DFT results

crystal & space group & case & method & remark & result & experiment \\
\hline
MgZrIrCo & F$\bar{4}$3m & (110) plane strained biaxially by -1.5% & HSE12 & - & lowest optical phonon at the zone centre (negative if imaginary) 192.7 cm⁻¹ & - \\
In$_7$N$_3$As$_3$Sb & Imm2 & uniaxially strained by -2.4% along [001] & r²SCAN & - & lowest optical phonon at the zone centre (negative if imaginary) 27.36 cm⁻¹ & - \\
MgScPdNi & F$\bar{4}$3m & - & vdW-DF-cx & - & volume 15.7 Å³/atom & - \\
fluorine (F) & Fmmm & under 1 GPa pressure & LDA & - & lowest optical phonon at the zone centre (negative if imaginary) -67.69 cm⁻¹ & - \\
MoAlSi & P3$_2$12 & - & r²SCAN & - & density 5.903 g/cm³; mean distance to the nearest neighbour 2.576 Å; lattice constant a 4.729 Å; lattice constant c 6.580 Å; mean distance from the Mo site to its 12 nearest neighbours 2.756 Å & - \\
Mg$_2$Cd$_2$HgS$_5$ & Imm2 & - & r²SCAN & - & density 4.324 g/cm³; mean distance to the nearest neighbour 2.479 Å; lattice constant a 4.114 Å; lattice constant b 20.54 Å; lattice constant c 5.765 Å; mean distance from the S site to its 4 nearest neighbours 2.512 Å & - \\
ordered Sn$_{0.125}$Si$_{0.875}$ & R3m & (0001) plane strained biaxially by -1% & GFN1-xTB (tight binding) & - & energy relative to the unstrained cell 2.390 meV/atom; mean in-plane stress, positive in tension -1.607 GPa & - \\
SnHg2ZnTe4 & R3m & - & PBEsol & - & volume 35.0 Å³/atom & - \\
ordered Al$_{0.25}$In$_{0.75}$N & Pm$\bar{3}$m & - & PBEsol & - & density 7.596 g/cm³; mean distance to the nearest neighbour 2.269 Å; lattice constant a 4.538 Å; mean distance from the N site to its 6 nearest neighbours 2.269 Å & - \\
SrZnS$_2$O$_8$ & P$\bar{3}$m1 & - & HSE06 & - & lowest optical phonon at the zone centre (negative if imaginary) -72.75 cm⁻¹ & - \\
Cs$_2$SnClBr$_5$ & I4mm & - & PET-OMAD-S+D3(BJ) (machine-learned potential) & - & shear modulus (Hill average) 10.03 GPa; Young's modulus (Hill average) 25.13 GPa; elastic constant C11 33.18 GPa; elastic constant C12 6.15 GPa; elastic constant C13 12.08 GPa; elastic constant C33 25.68 GPa & - \\
ZrBiSe & C2/m & - & PET-OMAD-S (machine-learned potential) & - & volume 24.1 Å³/atom & - \\
Cd$_2$HgZn$_3$Te$_6$ & P3m1 & - & PBEsol & - & elastic constant C13 29.06 GPa; elastic constant C33 82.08 GPa; elastic constant C44 15.30 GPa; Poisson's ratio (Hill average) 0.326; longitudinal speed of sound in a polycrystal 3.324 km/s; transverse speed of sound in a polycrystal 1.691 km/s & - \\
YPd & Cmcm & under uniaxial strain of +2.4% in the [010] direction, other dimensions fixed & PBEsol & - & density of states within about 0.2 eV of the Fermi level 0.690 states/eV per atom; mean Fermi velocity 4.728 10⁵ m/s; energy relative to the unstrained cell 5.520 meV/atom; uniaxial stress, positive in tension 3.158 GPa & - \\
RbAgZnS$_2$ & C2/c & - & BEEF-vdW & - & lowest optical phonon at the zone centre (negative if imaginary) 21.44 cm⁻¹ & - \\
Cr6Al2GaC3 & C2/m & - & MS-PBEl & doubtful & volume 11.3 Å³/atom & - \\
LiCu3TiSe4 & P-43m & - & PBEsol & - & hole mass (harmonic mean over directions) 0.574 m_e; shear modulus (Hill average) 20.84 GPa; Young's modulus (Hill average) 55.20 GPa; elastic constant C11 87.40 GPa; elastic constant C12 34.83 GPa & - \\
TiAu2Zn & P4/mmm & - & MACE-MPA-0 (machine-learned potential) & without LO-TO splitting & top optical phonon 209 cm-1 & - \\
RbMg4PAs2 & P4/mmm & - & PBEsol & - & calculated band gap 1.16 eV & - \\
TaNb$_2$MoP$_4$ & Pmm2 & - & r²SCAN & - & phonon-limited resistivity at 300 K 43.7 μΩ cm & - \\
SrCu$_2$Al$_3$ & P6/mmm & - & HSE06 & - & density of states within about 0.2 eV of the Fermi level 0.254 states/eV per atom; shear modulus (Hill average) 56.77 GPa; Young's modulus (Hill average) 136.3 GPa; elastic constant C11 141.7 GPa; elastic constant C12 28.06 GPa; elastic constant C13 50.08 GPa & - \\
BeCdZn2S4 & R3m & - & MS-PBEl & - & energy of formation -0.72 eV/atom & - \\
LiZn2InO4 & I-42m & - & r²SCAN+D3(BJ) & - & lowest optical phonon at the zone centre (negative if imaginary) 122.3 cm⁻¹; mean electronic relative permittivity 4.093; long-wavelength refractive index (mean over directions) 2.023 & - \\
V$_3$B$_4$ & Immm & - & SOGGA11 & - & volume 9.0 Å³/atom & volume = 8.52 Å³/atom (diffraction) \\
Sr$_4$Sn$_2$TeSe$_5$ & C2/m & cell parameters taken from Ca$_4$Sn$_2$TeSe$_5$ & r²SCAN & - & lowest optical phonon at the zone centre (negative if imaginary) 55.70 cm⁻¹ & - \\
Ag$_2$PbI$_4$ & C2/m & - & GFN1-xTB (tight binding) & doubtful: it relaxed to a cell whose proportions differ from the given one's by over 8% & mean electron mass 0.46 m_e & - \\
RuNi$_4$Al$_5$ & P4/mmm & - & PBEsol & - & phonon-limited resistivity at 300 K 9.6 μΩ cm & - \\
CdZn2Te3 & Cc & - & SevenNet-l3i5+D3(BJ) (machine-learned potential) & without LO-TO splitting & top optical phonon 194 cm-1 & - \\
KLaPo$_2$ & P6$_3$/mmc & - & PBEsol & - & hole mass (harmonic mean over directions) 0.468 m_e; shear modulus (Hill average) 13.08 GPa; Young's modulus (Hill average) 33.20 GPa; elastic constant C11 42.29 GPa; elastic constant C12 16.63 GPa & - \\
LaLu$_3$Ag$_4$O$_4$ & I4mm & - & MACE-MPA-0 (machine-learned potential) & - & volume 18.6 Å³/atom & - \\
TlInCl$_3$ & R3 & (0001) plane strained biaxially by -0.75% & PBEsol & - & static permittivity 13.7 & - \\
Al$_7$P$_6$Sb & R3m & - & SevenNet-l3i5 (machine-learned potential) & - & volume 21.9 Å³/atom & - \\